Task: estimate the PW91 result for ScAg2 (I4/mmm, No. 139) (remark: without LO-TO splitting).
Answer: top optical phonon 205 cm-1

Task: estimate the SevenNet-l3i5+D3(BJ) (machine-learned potential) result for SrCaHf2O6 (Imm2) (remark: without LO-TO splitting).
Answer: top optical phonon 802 cm-1

Task: estimate the LDA result for MgZn (Pm-3m) (at 2.5 GPa) (remark: without LO-TO splitting).
Answer: top optical phonon 254 cm-1

Q: What does SevenNet-l3i5 (machine-learned potential) give for Ca3ZnO4 (Pmm2, No. 25) (remark: without LO-TO splitting)?
A: The top optical phonon is 493 cm-1.

Q: What does MACE-MPA-0 (machine-learned potential) give for Ca2ScNbO6 (Pmm2, No. 25) (remark: without LO-TO splitting)?
A: The top optical phonon is 764 cm-1.

Task: estimate the MACE-MPA-0+D3(BJ) (machine-learned potential) result for HfSnSi2O8 (P2) (remark: without LO-TO splitting).
Answer: top optical phonon 907 cm-1

Q: What does MACE-MPA-0 (machine-learned potential) give for NbWAl (P-6m2, No. 187) (remark: without LO-TO splitting)?
A: The top optical phonon is 242 cm-1.

Task: estimate the LDA result for L12 yttrium trialuminide (remark: without LO-TO splitting).
Answer: top optical phonon 302 cm-1

Q: What does MACE-MPA-0 (machine-learned potential) give for HfTaO4 (Cmmm, No. 65) (remark: without LO-TO splitting)?
A: The top optical phonon is 602 cm-1.

Task: estimate the LDA result for cubic strontium titanium oxide (biaxially strained by +3% in the (001) plane) (remark: without LO-TO splitting).
Answer: top optical phonon 566 cm-1
Experimentally, unstrained SrTiO3 (cubic perovskite, Pm-3m) has a highest zone-centre phonon of 546 cm⁻¹ (earlier experimental reports).

Task: estimate the LDA result for KMgSb (P4/nmm, No. 129) (biaxially strained by -2% in the (001) plane) (remark: doubtful; without LO-TO splitting).
Answer: top optical phonon 312 cm-1

Task: estimate the PBE result for hafnium dioxide (P4_2/nmc, No. 137) (remark: without LO-TO splitting).
Answer: top optical phonon 657 cm-1
When HfO2 (P21/c) is measured, the highest zone-centre phonon is 773 cm⁻¹ (Raman scattering).

Task: estimate the PBEsol result for hexagonal lanthanum(III) oxide (under uniaxial strain of +1% in the [11-20] direction) (remark: without LO-TO splitting).
Answer: top optical phonon 439 cm-1
In experiments on unstrained La2O3 (P-3m1), the highest zone-centre phonon is 408 cm⁻¹ (single crystal, Raman spectroscopy).

Q: What does PBEsol give for FeHI (P63/mmc) (remark: not the ground state; without LO-TO splitting)?
A: The top optical phonon is 1984 cm-1.

Task: estimate the PET-OMAD-S (machine-learned potential) result for magnesium silicon nitride (P3m1, No. 156) (remark: without LO-TO splitting).
Answer: top optical phonon 1030 cm-1
In experiments on MgSiN2 (wurtzite-derived orthorhombic, Pna21), the highest zone-centre phonon is 1026 cm⁻¹ (powder, Raman).

Q: What does PBE give for antifluorite disodium sulfide (Fm-3m, No. 225) (biaxially strained by +0.8% in the (001) plane) (remark: without LO-TO splitting)?
A: The top optical phonon is 194 cm-1.